Simulation summary

Crystal, Symmetry, Case, Functional, Compression modulus [GPa], experiment
GeTe2O8, Cc, -, r²SCAN+rVV10, 105, -
Cd3ZnS4, P6_3mc, -, r²SCAN+rVV10, 67, -
Re4Al7Ge, P3_212, -, r²SCAN, 198, -
CoCuAl3, C2/m, -, r²SCAN, 133, -
Hf2TaPt6, P4/mmm, -, r²SCAN, 245, -
TaOBr3, P42/mnm, -, r²SCAN+rVV10, 27, -
MnAlSi, I4mm, -, r²SCAN, 188, -
Ba2SrC6F5, P6_3/mmc, -, r²SCAN, 109, -
HfCdZn4, F-43m, no spin, r²SCAN, 99, -
GeAsTe3, P2_1/m, -, r²SCAN+rVV10, 34, -
W5IrC4, P-6m2, -, r²SCAN, 384, -
CaCdO2, P4/mmm, -, r²SCAN, 131, -
LiBeP, P6_3mc, -, r²SCAN, 83, -
Sr2TiTaO6, Fm-3m, -, r²SCAN, 189, -
MgNb4N4, R-3m, -, r²SCAN, 262, -
MoFe2B2, P4/mbm, -, r²SCAN, 252, -
orthorhombic barium disilicide, Pnma, -, r²SCAN, 34, "bulk modulus = 27.94 GPa (powder, high-pressure X-ray diffraction)"
B31 nickel monosilicide, -, -, GGA-PBEsol, 185, "bulk modulus = 165 GPa (powder, 300 K, synchrotron X-ray diffraction in a diamond anvil cell)"
CsZnInTe3, C2/c, -, r²SCAN+rVV10, 25, -
Y4Ir7Ge6, Im-3m, -, r²SCAN, 171, -
Co5Si9P, R3m, -, r²SCAN, 190, -
MoRuGe, F-43m, -, r²SCAN+rVV10, 219, -
palladium dioxide, Pnma, -, r²SCAN+rVV10, 148, -
Cu3GeO4, R3m, -, r²SCAN, 102, -
TlAgZn2As2Se4S2, I222, -, r²SCAN, 32, -
Ga2SbAs, Pna2_1, -, r²SCAN+rVV10, 64, -
Sc4Ir7As6, Im-3m, -, r²SCAN, 187, -
Pd2SnS6, P-3m1, -, r²SCAN+rVV10, 42, -
AgSb3, R-3m, -, r²SCAN+rVV10, 70, -
GaAlN2, Pna2_1, -, r²SCAN+rVV10, 207, -
TaWO4, Cmmm, -, r²SCAN+U, 235, -
Sr2Se7O16, P1, -, r²SCAN, 13, -